formula & symmetry & theory & volume [A^3/atom] & observed \\
\hline
perovskite GdCrO$_{3}$ & - & DFT-r2SCAN & 11.2 & volume 11.13 Å³/atom (diffraction) \\
rhombohedral ZnIn$_{2}$S$_{4}$ & #160 & r2SCANh & 23.1 & volume 22.65 Å³/atom (diffraction) \\
Li2PbO3 & C2/c & DFT-r2SCAN & 10.7 & - \\
cesium thorium oxide (Cs$_{2}$ThO$_{3}$) & #193 & DFT-r2SCAN & 23.5 & - \\